HSE06 hybrid DFT run on Mn₃PdC [Pm3̄m, cubic] (remark: not the ground state) finished: average volume per atom = 13.9 Å3/atom
HSE06 hybrid DFT run on CaZrNb2B8 [Immm] finished: average volume per atom = 9.9 Å3/atom
vdW-DF3-opt2 run on Sr₂NiZnN [P4/mmm, tetragonal] finished: average volume per atom = 20.7 Å3/atom
HSE12 run on NbRh₂Hg [I4/mmm, tetragonal] finished: average volume per atom = 15.7 Å3/atom
HSE06 hybrid DFT run on stannite-type Cu₂ZnSiTe₄, at 3 GPa finished: average volume per atom = 25.6 Å3/atom
DFT (PBEsol) run on GePb₂Si₂C₄Sn [P1, triclinic] finished: average volume per atom = 16.0 Å3/atom
r2SCAN+SOC run on RuTaCN [Amm2] finished: average volume per atom = 10.5 Å3/atom
MS1 run on W₂Cr₃Si [Amm2, orthorhombic] finished: average volume per atom = 12.9 Å3/atom
DFT (PBEsol) run on Mg₂SiTe₄ [I4̄2m, tetragonal] finished: average volume per atom = 33.6 Å3/atom
r2SCAN+rVV10 run on SnCuGe [F4̄3m, cubic] finished: average volume per atom = 19.3 Å3/atom
DFT (PBEsol) run on La₂TaNbSe₈ [C2, monoclinic] finished: average volume per atom = 25.7 Å3/atom
r2SCAN+rVV10 run on Mo2Pt2Se7Te [P3m1] (remark: doubtful: a missing or small moment may come from starting with too little spin, or none) finished: average volume per atom = 22.2 Å3/atom
DFT (PBEsol) run on Ti3Zn2Si [P4/mmm] finished: average volume per atom = 14.5 Å3/atom
PET-OMAD-S (machine-learned potential) run on silver thiophosphate [P4̄3m, cubic] finished: average volume per atom = 20.9 Å3/atom [experiment: Ag3PS4 (Pmn21): volume 21.32 Å³/atom (diffraction)]
DFT (PBEsol) run on Ti4ZnAlN2 [P-6m2] finished: average volume per atom = 12.8 Å3/atom
HSE06 hybrid DFT run on Cu2SiS2Se [Imm2] finished: average volume per atom = 18.9 Å3/atom
r2SCAN+D3(BJ) run on AgRhF₄ [Cmmm, orthorhombic] finished: average volume per atom = 14.5 Å3/atom
r2SCAN+rVV10 run on Hf₃PtS₃Se₅ [P3m1, trigonal], biaxial ε∥ = -1%, (0001) plane finished: average volume per atom = 22.9 Å3/atom
GFN1-xTB (tight binding) run on WGe₅C₆ [C222, orthorhombic], at 12 GPa finished: average volume per atom = 12.1 Å3/atom
PET-OMAD-S (machine-learned potential) run on Pb4SnTe5 [Immm] finished: average volume per atom = 33.0 Å3/atom
HSE06 hybrid DFT run on Ba₃Sr [Fm3̄m, cubic] finished: average volume per atom = 64.7 Å3/atom
r2SCAN+D3(BJ) run on orthorhombic Sb2Se3 [Pnma], -2% biaxial strain in the (100) plane finished: average volume per atom = 27.2 Å3/atom [experiment: unstrained Sb2Se3 (Pnma): volume 26.92 Å³/atom (diffraction)]
r2SCAN meta-GGA run on La4NiGa3 [Pmm2] finished: average volume per atom = 26.4 Å3/atom
r2SCAN+rVV10 run on NbSiAs [P4/nmm, tetragonal], biaxial ε∥ = -2%, (110) plane finished: average volume per atom = 15.6 Å3/atom [experiment: unstrained NbSiAs (P4/nmm): volume 16.04 Å³/atom (diffraction)]
SevenNet-l3i5 (machine-learned potential) run on Fe₂Ga [I4/mcm, tetragonal] finished: average volume per atom = 13.5 Å3/atom
DFT-LDA run on Ir₃NiSi₂ [P4̄m2, tetragonal] finished: average volume per atom = 13.8 Å3/atom
rVV10 run on ZrTi₃S₇Se [P3m1, trigonal] finished: average volume per atom = 20.8 Å3/atom
DFT (PBEsol) run on Ti₂MoPd₃Ge₃ [Amm2, orthorhombic] finished: average volume per atom = 15.1 Å3/atom
r2SCAN+D3(BJ) run on TaW2 [Cmmm] finished: average volume per atom = 16.3 Å3/atom
MACE-MPA-0 (machine-learned potential) run on Ba₂MgCu [R3m, rhombohedral] finished: average volume per atom = 41.7 Å3/atom
r2SCAN+rVV10 run on NbNiCo₄ [F4̄3m, cubic] finished: average volume per atom = 11.9 Å3/atom
N12 run on Sc2CuAg2 [I4/mmm] finished: average volume per atom = 17.8 Å3/atom